Formation energy: theory against experiment

ZnCl2 (Pna21)
- calculated, DFT (LDA): -1.335 eV/atom
- calculated, DFT-r2SCAN: -1.38 eV/atom
- calculated, DFT-PBEsol: -1.177 eV/atom
- expt.: -415.1 kJ/mol, or -1.434 eV per atom (formation enthalpy, at 298 K)

PbFCl-type PrOCl (P4/nmm)
- calculated, DFT-r2SCAN: -3.386 eV/atom
- calculated, r²SCAN+rVV10: -3.443 eV/atom
- expt.: -1014 kJ/mol, or -3.502 eV/atom (formation enthalpy, powder, average of published experimental values)

NbCo2 (Fd-3m)
- calculated, DFT-PBEsol: -0.202 eV/atom
- calculated, DFT-r2SCAN: 0.004 eV/atom
- calculated, SevenNet-0 (machine-learned potential): -0.176 eV/atom
- expt.: -13.7 kcal/mol, or -0.198 eV/atom (formation enthalpy, 298 K)

Pr2O3 (Ia-3)
- calculated, DFT-r2SCAN: -3.583 eV/atom
- expt.: -1827 kJ/mol, or -3.788 eV/atom (formation enthalpy, C-type (bcc), 298.15 K)
- expt.: -432.5 kcal/mol, or -3.751 eV/atom (formation enthalpy, cubic, 298 K)

HgN3 (P21/c)
- calculated, vdW-DF-cx: 0.374 eV/atom
- calculated, PET-OMat-S+D3(BJ) (machine-learned potential): 0.423 eV/atom
- calculated, r²SCAN+rVV10: 0.532 eV/atom
- expt.: 594.1 kJ/mol for Hg2(N3)2, or 0.7697 eV/atom (formation enthalpy, 298 K)
- expt.: 592 kJ/mol for Hg2N6, or 0.767 eV/atom (formation enthalpy, thermochemical measurement)

zircon-type LuPO4
- calculated, DFT-PBE: -2.96 eV/atom
- calculated, DFT-r2SCAN: -3.261 eV/atom
- calculated, DFT (LDA): -3.325 eV/atom
- expt.: -1956 kJ/mol, or -3.378 eV/atom (formation enthalpy, powder, 298.15 K, oxide-melt solution calorimetry)

CsTiCl3 (P63/mmc)
- calculated, DFT-PBE: -1.727 eV/atom
- calculated, DFT-r2SCAN: -2.077 eV/atom
- calculated, PET-OMat-S (machine-learned potential): -1.872 eV/atom
- expt.: -245.7 kcal/mol, or -2.131 eV/atom (formation enthalpy)

rock-salt GdN
- calculated, DFT-HSE06: -1.601 eV/atom
- calculated, DFT (LDA): -1.896 eV/atom
- calculated, DFT-PBE: -1.559 eV/atom
- expt.: -331 kJ/mol, or -1.72 eV/atom (formation enthalpy, rock salt)